Simulation summary

Compound, Space group, Functional, Result, lab value
cubic Sr2Si, Fm-3m, r²SCAN, V/N 37.0 Å^3/atom, Sr2Si (Pnma): volume 33.35 Å³/atom (diffraction)
HfZnAl, Imma, anisotropic Eliashberg theory in r²SCAN, anisotropic Migdal–Eliashberg critical temperature T_c calculated with r²SCAN 0.0 K, -
Pa2Pd2Bi, "P4/mbm, tetragonal", r²SCAN+rVV10, magnetic moment per atom 0.00 μB per atom, -
HgZnSiTe4, "I-4, tetragonal", r²SCAN, clamped-ion dielectric permittivity ε(∞) 10.18, -
tetragonal scheelite BiVO4, -, r²SCAN+rVV10, calculated band gap volume deformation potential 3.72 eV; dE_g/dP -25.7 meV per GPa; calculated dE_g^dir/d ln V 3.16 eV, -
ThAu2Be2, "I4/mmm, tetragonal", r²SCAN, heat of formation -0.37 eV per atom, -
AgAsSe, "P-3m1, trigonal", r²SCAN+rVV10, magnetic moment per atom 0.00 μB per atom, -
K3VO3S, "P2_1/m, monoclinic", r²SCAN+rVV10, crystallographic density D_x 2.58 g/cm³; E_hull (compound itself excluded from the hull) -24 meV atom⁻¹; cohesive energy 4.61 eV per atom, -
Rb2Tl2TiO4, "P2_1/c, monoclinic", r²SCAN+rVV10, crystallographic density D_x 5.87 g/cm³; E_hull (compound itself excluded from the hull) 62 meV atom⁻¹; cohesive energy 4.47 eV per atom, -
KNa2Au3H9, "I4/mmm, tetragonal", HSE, calculated minimum direct energy gap 1.23 eV, -
YThCCl2, "P3m1, trigonal", "r²SCAN+rVV10, from the Fermi surface", direction-averaged plasma frequency 2.71 eV, -
BaLa2Te4, "P2/m, monoclinic", DD-r²SCANH with spin-orbit coupling, difference between the lowest direct and fundamental band gaps (E_dir − E_g) in DD-r2SCANH 0.00 eV, -
K2Ge4O7, "R-3m, rhombohedral", r²SCAN, V/N 17.1 Å^3/atom, -
RhTeBr, "Pnma, orthorhombic", r²SCAN, calculated E_gap 0.30 eV, -
Na2LiP, Cmcm, r²SCAN+rVV10 with independent particles and r²SCAN+rVV10's gap, independent-particle electronic dielectric constant 7.01; polarization anisotropy of the absorption onset 0.19 eV, -
InRhS2, "R3m, rhombohedral", GGA-PBE, magnetic moment per atom 0.00 μB per atom, -
Cs2NaAl3F12, "R-3m, rhombohedral", "r²SCAN, of the electrons alone, at long wavelengths", refractive index anisotropy (Δn) 0.005; refractive index n 1.427, -
BaIr2BP, "P4/nmm, tetragonal", anisotropic Eliashberg theory in r²SCAN, anisotropic Migdal–Eliashberg critical temperature T_c calculated with r²SCAN 3.8 K, -
ZrCoGa, "P-62m, hexagonal", r²SCAN, calculated E_gap 0.00 eV, -
Th4Ge3, "Pm-3m, cubic", r²SCAN, V/N 30.8 Å^3/atom, -
AuIr2S4, P2/m, r²SCAN, crystallographic density D_x 7.79 g/cm³; E_hull (compound itself excluded from the hull) 122 meV atom⁻¹; cohesive energy 4.56 eV per atom; DOS at the Fermi level 0.60 per eV per atom, -
RbNaO, P4/nmm, "r²SCAN+rVV10 with independent particles and HSE06's gap, at 589 nm", birefringence Δn at 589 nm for a photon energy below the direct gap 0.025; refractive index n at 589 nm (below the direct band gap) 1.78, -
CaAl, "Pm-3m, cubic", r²SCAN, crystallographic density D_x 2.18 g/cm³; E_hull (compound itself excluded from the hull) 85 meV atom⁻¹; cohesive energy 3.04 eV per atom; DOS at the Fermi level 0.44 per eV per atom, -
Hf2Si2SeS, "P4mm, tetragonal", r²SCAN, crystallographic density D_x 8.28 g/cm³; E_hull (compound itself excluded from the hull) 13 meV atom⁻¹; cohesive energy 5.76 eV per atom; DOS at the Fermi level 0.09 per eV per atom, -